Calculated properties

PBEsol+D3(BJ) run on SnAs3 (space group Pmm2) (remark: doubtful) finished: average band velocity magnitude at E_F = 6.600 10⁵ m/s
SevenNet-l3i5 (machine-learned potential) run on PdAl (space group P213) finished: lowest optical phonon frequency at Γ (imaginary shown as negative) = 106.1 cm-1
GFN1-xTB (tight binding) run on titanium molybdenum sulfide (TiMoS4) (space group R3m), uniaxial [1-100] strain of -2.4% (remark: doubtful: it relaxed to a cell whose proportions differ from the given one's by over 8%) finished: energy relative to the unstrained structure = 3.876 meV per atom, uniaxial tensile stress (negative in compression) = -3.052 GPa
HSE run on HgGeS (space group P3m1), biaxially strained by +2.4% in the (0001) plane, cell otherwise fixed finished: calculated lowest direct band-gap energy E_dir = 1.916 eV
r²SCAN run on Ga4InAsSb4 (space group R3m) finished: ΔE_f = -0.2 eV atom⁻¹
GGA-PBEsol run on cadmium monosulfide (CdS) (space group P4_2/mnm), uniaxial [110] strain of -1.2% (remark: doubtful) finished: total (electronic + ionic) dielectric constant = 9; vs lab value: unstrained CdS (wurtzite, P63mc): static permittivity 9.12 (one of two values listed)
HSE run on AuCuPd2Ba4P4 (space group Imm2) finished: calculated bandgap energy = 0.0 eV
GGA-PBEsol run on GaIn2Cd3P3Se3 (space group Cm), biaxially strained by +1.6% in the (010) plane finished: calculated lowest direct band-gap energy E_dir = 0.354 eV
GGA-PBEsol run on InGa5Te4 (space group Cm) finished: D(E) averaged from about 0.4 eV below to about 0.4 eV above E_F = 0.320 states/eV per atom, isotropic shear modulus μ (Hill approximation) = 25.13 GPa, Hill Young's modulus E_H = 63.04 GPa, frequency of the highest optical mode at Γ in the computed cell = 152.6 cm-1, ΔE_mix vs. R-3m In3Te2 and R-3m Ga3Te2 = 5.638 meV per atom, Poisson's ratio (Voigt–Reuss–Hill average) = 0.254
GGA-PBEsol run on PbMg2GePAs3 (space group P1) finished: lowest optical phonon frequency at Γ (imaginary shown as negative) = 53.32 cm-1
PET-OMat-S (machine-learned potential) run on intermetallic Ti3MoCu2 (space group P-3m1) finished: lowest optical phonon frequency at Γ (imaginary shown as negative) = 93.83 cm-1
GGA-PBEsol run on holmium cobalt boride (HoCo3B2) (space group P6/mmm), uniaxial [11-20] strain of +3% finished: cell volume per atom = 11 Å^3/atom; vs lab value: unstrained HoCo3B2 (P6/mmm): volume 10.99 Å³/atom (diffraction)
DFT-LDA run on diyttrium trisulfide (Y2S3) (space group C2/m) finished: calculated bandgap energy = 1.4 eV; vs lab value: Y2S3 (monoclinic, P21/m): band gap 2.58 eV
HISS run on intermetallic WRu3Al2 (space group P4/mmm) finished: C33 = 470.4 GPa, C44 = 141.8 GPa, Poisson's ratio (Voigt–Reuss–Hill average) = 0.269, polycrystalline longitudinal sound velocity = 6.392 km s⁻¹, polycrystalline shear wave velocity = 3.592 km s⁻¹, Debye temperature from elastic wave velocities = 499.0 K
r2SCAN+D3(BJ) run on Ba2SiS4 (space group Ama2) finished: total (electronic + ionic) dielectric constant = 11
DFT-LDA run on AlGa2BSb4 (space group P-42m) finished: bulk elastic modulus = 66 GPa
r²SCAN run on Ga7AlAs7Bi (space group R3m) finished: cell volume per atom = 24 Å^3/atom
PET-OMat-S (machine-learned potential) run on copper cadmium zinc oxide (Cu2CdZnO4) (space group I-42m) finished: lowest optical phonon frequency at Γ (imaginary shown as negative) = 102.0 cm-1
GGA-PBEsol run on Mg2Si2PSbAs2 (space group C2) finished: electron effective mass m* = 0.26 m_e
GGA-PBEsol run on intermetallic Sc3Zn2In (space group P4/mmm) finished: bulk elastic modulus = 81 GPa
MACE-MPA-0 (machine-learned potential) run on tin lead silicide (Sn2PbSi) (space group I-42d), uniaxial [110] strain of +1% finished: cell volume per atom = 33 Å^3/atom
HSE run on ordered MoGe0.5Sn0.5 (space group R-3m) (remark: without LO-TO splitting) finished: highest optical phonon frequency at Γ = 352 cm-1
HSE run on potassium lanthanum niobium oxide (KLa2NbO6) (space group C2/m), biaxially strained by +3% in the (010) plane finished: unit cell dimension a = 13.13 Å, b lattice parameter = 5.710 Å, length of lattice vector c = 9.171 Å, volumetric mass density = 5.088 g/cm³, ⟨d_NN⟩ = 2.138 Å, shortest bond length from La to its first coordination sphere = 2.338 Å
OFR2 run on Mg2CdZnSeS3 (space group Pm) finished: cell volume per atom = 23 Å^3/atom
optB88-vdW run on scandium hafnium zirconium nitride (ScHfZr2N) (space group P4/mmm) (remark: doubtful: it includes the strain energy of another functional's geometry) finished: ΔE_f = -0.8 eV atom⁻¹
LDA+SOC run on intermetallic VTa2 (space group P-3m1), constrained to the VMo2 lattice finished: calculated bandgap energy = 0.0 eV
r2SCAN+D3(BJ) run on strontium cadmium iodide (Sr2CdI6) (space group P-31m) (remark: doubtful) finished: electron effective mass m* = 0.48 m_e
HSE run on Hf4RhIn (space group P4/mmm) finished: ΔE_f = -0.5 eV atom⁻¹
AK13 run on CdNaAgSiS4 (space group I-4) finished: directional harmonic mean hole mass ⟨1/m_h*⟩⁻¹ = 1.978 m_e
rev-vdW-DF2 run on PtN2O2 (space group R-3m), pressurized to 2 GPa finished: cell volume per atom = 13 Å^3/atom
r2SCAN+D3(BJ) run on Sc2GeSe4 (space group R-3m) finished: unit cell dimension a = 3.699 Å, length of lattice vector c = 45.26 Å, volumetric mass density = 4.445 g/cm³, ⟨d_NN⟩ = 2.566 Å
HSE run on MgCs2GeCl6 (space group Fm-3m) finished: calculated lowest direct band-gap energy E_dir = 4.394 eV